DFT results

## RuMg₂H₄ (Cmcm, #63), Ru-site Mn, 1 of 8 replaced
HSE06 results
computed largest spacing between adjacent energy levels near the Fermi level: 1.637 eV
computed occupied-unoccupied gap: 1.637 eV
total spin moment per cell: 1 Bohr magnetons
largest on-site spin moment: 0.928 Bohr magnetons

## SiO₂ (silicon(IV) oxide) (Ibam, #72), O-site Se (site 1 of 2), 8.33% Se-doped
HISS results
computed largest spacing between adjacent energy levels near the Fermi level: 6.029 eV
computed occupied-unoccupied gap: 6.029 eV
observed: undoped SiO2 (quartz, P3121): band gap 9.0 eV (approximate)

## InSiTe₃ (P3̄1m, #162)
r²SCAN+D3(BJ) results
computed largest spacing between adjacent energy levels near the Fermi level: 0.682 eV
computed occupied-unoccupied gap: 0.682 eV

## SnCdSiO₅ (C2/c, #15), Si-site In, 1 of 4 replaced
HISS results
computed largest spacing between adjacent energy levels near the Fermi level: 2.344 eV
computed occupied-unoccupied gap: 1.995 eV
total spin moment per cell: 1 Bohr magnetons
largest on-site spin moment: 0.457 Bohr magnetons

## RbTlC2O6 (R-3)
PBEsol+D3(BJ) results
computed largest spacing between adjacent energy levels near the Fermi level: 1.866 eV
computed occupied-unoccupied gap: 1.866 eV

## In2Ga3N5 (I-4m2), O substituting for N (site 2 of 3), 1 in 25
LDA results
computed largest spacing between adjacent energy levels near the Fermi level: 0.507 eV
computed occupied-unoccupied gap: 0.000 eV
observed: In2Ga3N5 (alloy, P63mc): band gap 2.05 eV (film, optical transmission)

## chalcopyrite zinc germanium diarsenide
HSE06 results
computed largest spacing between adjacent energy levels near the Fermi level: 0.980 eV
computed occupied-unoccupied gap: 0.980 eV
observed: band gap 1.16 eV (thermal gap, extrapolated to 0 K, conductivity)

## beta-indium(II) selenide, In-site Lu, 1 of 16 replaced
r²SCAN+D3(BJ) results
computed largest spacing between adjacent energy levels near the Fermi level: 0.822 eV
computed occupied-unoccupied gap: 0.822 eV
observed: undoped InSe (P63/mmc): band gap 1.34 eV (single crystal, 17 K, optical absorption edge)

## Zr2Pt2GaBi (I-42d), Tl substituting for Ga, 1 in 4
optB88-vdW results
computed largest spacing between adjacent energy levels near the Fermi level: 0.889 eV
computed occupied-unoccupied gap: 0.889 eV

## HfSn3S3Se5 (P3m1), neutral Se vacancy (site 3 of 5), 36-atom cell
optB88-vdW results
computed largest spacing between adjacent energy levels near the Fermi level: 0.229 eV
computed occupied-unoccupied gap: 0.229 eV

## Ge (germanium) (P4₃2₁2, #96), substitutional Ni atom (site 1 of 2), 1 of 48 replaced
LC-ωPBE results
remark: doubtful
computed largest spacing between adjacent energy levels near the Fermi level: 4.490 eV
computed occupied-unoccupied gap: 4.490 eV

## stannite copper cadmium tin sulphide
HSE06 results
computed largest spacing between adjacent energy levels near the Fermi level: 1.188 eV
computed occupied-unoccupied gap: 1.188 eV
observed: band gap 1.45 eV

## α-quartz GeO2 (P3121), Cd substituting for Ge, 1 in 9
optB86b-vdW+U results
computed largest spacing between adjacent energy levels near the Fermi level: 2.698 eV
computed occupied-unoccupied gap: 0.205 eV
observed: undoped GeO2 (hexagonal, quartz type, P3121): band gap 6.6 eV

## AlY₂LaO₆ (Pmn2₁, #31), La-site Ca, 1 of 4 replaced
PBEsol results
computed largest spacing between adjacent energy levels near the Fermi level: 3.281 eV
computed occupied-unoccupied gap: 0.272 eV

## GaCuRhTa (F4̄3m, #216)
HSE06 results
computed largest spacing between adjacent energy levels near the Fermi level: 0.409 eV
computed occupied-unoccupied gap: 0.409 eV

## Be2Zn3SSe4 (Cm)
DD-r²SCANH results
computed largest spacing between adjacent energy levels near the Fermi level: 3.824 eV
computed occupied-unoccupied gap: 3.824 eV

## orthorhombic copper metagermanate
r²SCAN50 results
remark: not the ground state
computed largest spacing between adjacent energy levels near the Fermi level: 7.145 eV
computed occupied-unoccupied gap: 7.145 eV
largest on-site spin moment: 0.869 Bohr magnetons
observed: band gap 3.5 eV (orthorhombic chain germanate, optical absorption)

## Y3Sc2In3N8 (Cm), neutral Y-on-In antisite (site 3 of 3), 32-atom cell
r2SCAN results
computed largest spacing between adjacent energy levels near the Fermi level: 1.389 eV
computed occupied-unoccupied gap: 1.389 eV

## ordered W₀.₂₅Mo₀.₇₅S₁.₅Se₀.₅ (Imm2, #44)
GW (G0W0@r²SCAN) results
computed largest spacing between adjacent energy levels near the Fermi level: 1.186 eV
computed occupied-unoccupied gap: 1.186 eV

## scheelite-type strontium molybdate(VI)
LDA results
computed largest spacing between adjacent energy levels near the Fermi level: 3.625 eV
computed occupied-unoccupied gap: 3.625 eV

## CuGe2P3 (Cc), Si substituting for Ge (site 1 of 2), 1 in 12
r²SCAN0 results
remark: doubtful: the cell isn't fully relaxed
computed largest spacing between adjacent energy levels near the Fermi level: 1.480 eV
computed occupied-unoccupied gap: 1.480 eV
observed: undoped CuGe2P3 (phase not stated): band gap 0.9 eV (298 K)

## ordered In₀.₁₂₅Al₀.₈₇₅As₀.₈₇₅Sb₀.₁₂₅ (Cm, #8)
RS-DDH results
computed largest spacing between adjacent energy levels near the Fermi level: 1.777 eV
computed occupied-unoccupied gap: 1.777 eV

## Fe₂BiScO₆ (Amm2, #38)
HSE06 results
remark: not the ground state
computed largest spacing between adjacent energy levels near the Fermi level: 2.643 eV
computed occupied-unoccupied gap: 2.643 eV
largest on-site spin moment: 3.958 Bohr magnetons

## ordered Rb₂S₀.₅Se₀.₅ (R3̄m, #166), neutral S vacancy, 24 atoms per supercell
TPSS results
computed largest spacing between adjacent energy levels near the Fermi level: 1.512 eV
computed occupied-unoccupied gap: 0.679 eV

## post-perovskite magnesium metasilicate, Si-site Bi, 25% Bi-doped
evGW0@r²SCAN results
remark: doubtful
computed largest spacing between adjacent energy levels near the Fermi level: 2.963 eV
observed: undoped MgSiO3 (enstatite, Pbca): band gap 8.8 eV (300 K, normal-incidence specular reflectance)

## Pb₂Se₅ (P1, #1), neutral Se vacancy (site 4 of 5), 35 atoms per supercell
HSE06 results
computed largest spacing between adjacent energy levels near the Fermi level: 1.058 eV
computed occupied-unoccupied gap: 1.058 eV

## Al₄CO₄ (aluminium tetraoxycarbide) (Cmc2₁, #36)
LDA results
computed largest spacing between adjacent energy levels near the Fermi level: 3.724 eV
computed occupied-unoccupied gap: 3.724 eV

## pyrite-type tin(IV) oxide, Sn-site Mn, 1 of 16 replaced
HSE06 results
computed largest spacing between adjacent energy levels near the Fermi level: 2.916 eV
computed occupied-unoccupied gap: 2.916 eV
total spin moment per cell: 3 Bohr magnetons
largest on-site spin moment: 2.896 Bohr magnetons
observed: undoped SnO2 (rutile, P42/mnm): band gap 3.5 eV

## Si (elemental silicon), substitutional Te atom, 1 of 54 replaced
HSE06 results
remark: doubtful: a hybrid seldom loses a moment, so this one has probably kept a false state from its start
computed largest spacing between adjacent energy levels near the Fermi level: 0.829 eV
total spin moment per cell: 0.000 Bohr magnetons
largest on-site spin moment: 0.000 Bohr magnetons
observed: undoped Si (adamantine, Fd-3m): band gap 1.12 eV (300 K)

## ordered Ga₀.₅Al₀.₅P₀.₈₇₅As₀.₁₂₅ (Cm, #8), P-site Si (site 6 of 7), 1 of 21 replaced
HSE06 results
remark: doubtful: the cell isn't fully relaxed
computed largest spacing between adjacent energy levels near the Fermi level: 1.853 eV
computed occupied-unoccupied gap: 0.000 eV

## FeLa₂LiO₆ (R3̄, #148)
B1WC results
remark: not the ground state
computed largest spacing between adjacent energy levels near the Fermi level: 2.138 eV
computed occupied-unoccupied gap: 2.138 eV
largest on-site spin moment: 2.553 Bohr magnetons

## Al₄Ga₂P₃As₃ (Cm, #8)
DD-r²SCANH results
computed largest spacing between adjacent energy levels near the Fermi level: 2.211 eV
computed occupied-unoccupied gap: 2.211 eV